DFT results

Formula & Symmetry & System & lab value & Functional & Cell volume per atom [A^3/atom] \\
\hline
MnFePtNi & Pmmm & ε_[100] = +1.6%, uniaxial & - & SevenNet-l3i5 (machine-learned potential) & 12.7 \\
Fe$_{5}$Pt$_{3}$Ni$_{2}$ & P4/mmm & - & - & PBEsol & 12.4 \\
HfAlC$_{2}$ & R$\bar{3}$m & - & - & SevenNet-0 (machine-learned potential) & 11.1 \\
Ta2AsP & Imm2 & +1.5% uniaxial strain along [010] & - & PBE & 16.8 \\
GeSi$_{9}$ & I$\bar{4}$m2 & - & - & PET-OMAD-S (machine-learned potential) & 20.3 \\
In$_{3}$Ga$_{3}$NAs$_{5}$ & Pm & ε_[001] = +1.6%, uniaxial & - & MS2 & 23.3 \\
CsCl & Pm$\bar{3}$m & biaxially strained by -4.5% in the (110) plane & unstrained CsCl (Pm-3m): volume 35.04 Å³/atom (diffraction) & PBE & 35.0 \\
Al$_{6}$MoO$_{12}$ & R$\bar{3}$ & - & - & PET-OMat-S+D3(BJ) (machine-learned potential) & 9.1 \\
W2PdNi & Pmmm & - & - & SevenNet-l3i5 (machine-learned potential) & 14.6 \\
ThVB$_{4}$ & Cmmm & - & - & r2SCAN & 11.0 \\
Cr$_{2}$SbCl & R$\bar{3}$m & - & - & PBEsol & 20.1 \\
HfTiO$_{4}$ & Pmmm & biaxially strained by +1% in the (001) plane & - & r2SCAN & 11.7 \\
La$_{2}$NP & R$\bar{3}$m & biaxially strained by +1% in the (0001) plane & - & r2SCAN & 23.2 \\
Li4NbO4 & I4/m & at 4 GPa & - & PBEsol & 10.1 \\
TiSnS$_{2}$Se$_{2}$ & P2/m & biaxially strained by -2% in the (100) plane & - & PBE+D3(BJ) & 21.6 \\
ZrTiO$_{4}$ & P2$_{1}$ & ε_[010] = -1.5%, uniaxial & - & PET-OMat-S (machine-learned potential) & 10.9 \\